Calculated properties

orthorhombic BeN₂Si / r2SCAN0 / calculated maximum bandgap in the neighbourhood of the Fermi energy 7.668 eV / calculated energy gap between occupied and unoccupied states 7.668 eV
tetragonal F₂Sr₂Te₂Zn (space group P-4m2) / DD-r2SCANH / calculated maximum bandgap in the neighbourhood of the Fermi energy 3.366 eV / calculated energy gap between occupied and unoccupied states 3.366 eV
cubic Ba₄LiO₁₂Sb₃ (space group Im-3m) / HISS / calculated maximum bandgap in the neighbourhood of the Fermi energy 4.442 eV / calculated energy gap between occupied and unoccupied states 4.442 eV
cubic AlN (aluminum nitride) (space group F-43m), Ru replacing Al, 12.5% Ru doping / PBEsol0 / calculated maximum bandgap in the neighbourhood of the Fermi energy 1.604 eV / calculated energy gap between occupied and unoccupied states 0.530 eV / total spin magnetic moment of the cell 1 Bohr magnetons / largest single-site spin moment (m_max) 0.691 Bohr magnetons [experiment: undoped AlN (zincblende, F-43m): band gap 5.4 eV (indirect)]
monoclinic InGaAlSb₃ (indium gallium aluminum antimonide) (space group Cm), Se replacing Sb (next to 1 Al, 1 Ga and 2 In), substitution level 1/18 / HSE06 / calculated maximum bandgap in the neighbourhood of the Fermi energy 0.695 eV / calculated energy gap between occupied and unoccupied states 0.000 eV
ZrO2 (space group P42/nmc), Cd substituting for Zr, 1 in 16 / r²SCAN / calculated maximum bandgap in the neighbourhood of the Fermi energy 4.297 eV / calculated energy gap between occupied and unoccupied states 0.000 eV [experiment: undoped ZrO2 (tetragonal, P42/nmc): band gap 5.8 eV]
GaB2P2Sb (space group P3m1), Si substituting for P (next to 3 B and 1 Ga), 1 in 8 / HSE06 / calculated maximum bandgap in the neighbourhood of the Fermi energy 0.690 eV / calculated energy gap between occupied and unoccupied states 0.000 eV
palmierite-type Ba₃Nb₂O₈, Y replacing Nb, substitution level 1/4 / DSH (remark: doubtful) / calculated maximum bandgap in the neighbourhood of the Fermi energy 3.053 eV / calculated energy gap between occupied and unoccupied states 3.053 eV
cubic Al₆BGaN₈ (space group F-43m), neutral Al vacancy defect, 32-atom host supercell / PBE0 (remark: doubtful: the moment doesn't fit the electron count, so bands are partly filled on this k-mesh) / calculated maximum bandgap in the neighbourhood of the Fermi energy 2.092 eV / calculated energy gap between occupied and unoccupied states 0.000 eV / total spin magnetic moment of the cell 0.500 Bohr magnetons / largest single-site spin moment (m_max) 0.450 Bohr magnetons
MnCrF5 (space group C2/c), Al substituting for Mn, 1 in 4 / DD-RSH-CAM (remark: doubtful) / calculated maximum bandgap in the neighbourhood of the Fermi energy 2.279 eV
orthorhombic Sc₅In₃N₈ (scandium indium nitride) (space group Amm2), neutral Li at an interstitial site, 32-atom host supercell / PBEsol / calculated maximum bandgap in the neighbourhood of the Fermi energy 1.130 eV / calculated energy gap between occupied and unoccupied states 0.000 eV
triclinic AlCu₂InSSe₃ (space group P1), neutral Xe at an interstitial site, 40-atom host supercell / r2SCAN+rVV10 / calculated maximum bandgap in the neighbourhood of the Fermi energy 0.618 eV / calculated energy gap between occupied and unoccupied states 0.618 eV
monoclinic ZrTi₂SnS₈ (zirconium titanium tin sulfide) (space group P2/m) / HSE06+D3(BJ) / calculated maximum bandgap in the neighbourhood of the Fermi energy 0.735 eV / calculated energy gap between occupied and unoccupied states 0.735 eV
InGaAl2N4 (space group I-4), As substituting for Al (site 1 of 2), 1 in 8 / r²SCAN / calculated maximum bandgap in the neighbourhood of the Fermi energy 1.169 eV / calculated energy gap between occupied and unoccupied states 0.590 eV
GaAl3N4 (space group P21), Ge substituting for Al (site 2 of 3), 1 in 12 / PBEsol / calculated maximum bandgap in the neighbourhood of the Fermi energy 3.087 eV / calculated energy gap between occupied and unoccupied states 0.000 eV [experiment: Al0.75Ga0.25N (alloy, wurtzite, P63mc): band gap 5.25 eV (film, 300 K, deep-UV photoluminescence)]
rhombohedral S₂Te₅Zn₇ (space group R3m) / LDA / calculated maximum bandgap in the neighbourhood of the Fermi energy 0.202 eV / calculated energy gap between occupied and unoccupied states 0.202 eV
tetragonal AlGa₂NP₂ (space group I-4m2) / HSE06 / calculated maximum bandgap in the neighbourhood of the Fermi energy 1.491 eV / calculated energy gap between occupied and unoccupied states 1.491 eV
wurtzite-stannite Ag₂HgSe₄Sn, Mo replacing Ag, substitution level 1/8 / PBEsol0 / calculated maximum bandgap in the neighbourhood of the Fermi energy 1.414 eV / calculated energy gap between occupied and unoccupied states 1.414 eV / total spin magnetic moment of the cell 1 Bohr magnetons / largest single-site spin moment (m_max) 1.137 Bohr magnetons
tetragonal CaVF₄ (calcium vanadium fluoride) (space group I4₁md), Br replacing F (next to 1 Ca and 2 V), substitution level 1/16 / r2SCAN+rVV10 / calculated maximum bandgap in the neighbourhood of the Fermi energy 1.637 eV / calculated energy gap between occupied and unoccupied states 1.637 eV
monoclinic CdZn₇S₈ (cadmium zinc sulfide) (space group Pm), Se replacing S (site 6 of 8), substitution level 1/16 / PBEsol / calculated maximum bandgap in the neighbourhood of the Fermi energy 1.742 eV / calculated energy gap between occupied and unoccupied states 1.742 eV
CdZn5SeTe5 (space group P3m1), neutral Cd vacancy, 48-atom cell / SG4 / calculated maximum bandgap in the neighbourhood of the Fermi energy 1.152 eV / calculated energy gap between occupied and unoccupied states 0.000 eV
orthorhombic Al₅AsIn₂Sb₆ (space group Imm2), neutral O at an interstitial site, 28-atom host supercell / r2SCAN+D3(BJ) / calculated maximum bandgap in the neighbourhood of the Fermi energy 1.058 eV / calculated energy gap between occupied and unoccupied states 1.058 eV
CsAgCl2 (space group P4/nmm) / r2SCAN0 / calculated maximum bandgap in the neighbourhood of the Fermi energy 4.771 eV / calculated energy gap between occupied and unoccupied states 4.771 eV [experiment: CsAgCl2 (Cmcm): band gap 4.17 eV (powder, UV-vis absorption)]
orthorhombic BaClHO (space group Pnma), neutral interstitial H, 32-atom host supercell / MS-PBEl / calculated maximum bandgap in the neighbourhood of the Fermi energy 4.772 eV / calculated energy gap between occupied and unoccupied states 0.631 eV
α-FSY (space group P4/nmm), Te replacing S, substitution level 1/8 / PBEsol / calculated maximum bandgap in the neighbourhood of the Fermi energy 0.879 eV / calculated energy gap between occupied and unoccupied states 0.879 eV
NbSeBr3 (space group P2/c), neutral Br vacancy (site 3 of 3), 40-atom cell / HSE06+D3(BJ) (remark: doubtful) / calculated maximum bandgap in the neighbourhood of the Fermi energy 1.313 eV
Ga3Al5As8 (space group Cm), neutral As-on-Ga antisite (site 2 of 2), 64-atom cell / DD-PBE0+SOC (remark: doubtful) / calculated maximum bandgap in the neighbourhood of the Fermi energy 0.896 eV
NaSr2TlCl6 (space group R3), Zn substituting for Tl, 1 in 4 / HSE06 / calculated maximum bandgap in the neighbourhood of the Fermi energy 2.407 eV / calculated energy gap between occupied and unoccupied states 1.604 eV / total spin magnetic moment of the cell 1 Bohr magnetons / largest single-site spin moment (m_max) 0.445 Bohr magnetons
MgZn7S5Se3 (space group Cm), neutral Se vacancy (site 3 of 3), 32-atom cell / r²SCAN / calculated maximum bandgap in the neighbourhood of the Fermi energy 2.027 eV / calculated energy gap between occupied and unoccupied states 2.027 eV
NiAs-type MgTe (space group P6₃/mmc) / M06-SX / calculated maximum bandgap in the neighbourhood of the Fermi energy 1.678 eV / calculated energy gap between occupied and unoccupied states 1.678 eV [experiment: MgTe (phase not stated): band gap 3.6 eV]
monoclinic In₂Ti₂O₇ (indium titanium oxide) (space group C2/m) / HSE06 / calculated maximum bandgap in the neighbourhood of the Fermi energy 4.841 eV / calculated energy gap between occupied and unoccupied states 4.841 eV
BiS₃Sb₃Te₃, Ge replacing Bi in a sheet, substitution level 1/4 / r²SCAN (remark: doubtful: a missing or small moment may come from starting with too little spin, or none) / calculated maximum bandgap in the neighbourhood of the Fermi energy 0.958 eV / calculated energy gap between occupied and unoccupied states 0.000 eV